DFT results

- trigonal iron(III) phosphate: r²SCAN+U maximum local spin magnetic moment μ_spin within a sphere 3.86 μB; vs measured: FePO4 (Pnma): ordered moment = 4.15 μB (for Fe, at 2 K, by neutron diffraction, on a powder)
- Ti4NiAl11 (P4mm): r2SCAN meta-GGA maximum local spin magnetic moment μ_spin within a sphere 0.57 μB
- Bi2FeGaO6 (P1): r²SCAN+U maximum local spin magnetic moment μ_spin within a sphere 3.77 μB
- Sr4Mn2O7 (P21/c): r²SCAN+U maximum local spin magnetic moment μ_spin within a sphere 3.16 μB, energy of the most stable non-altermagnetic spin configuration with respect to the most stable altermagnetic one -97 meV per magnetic atom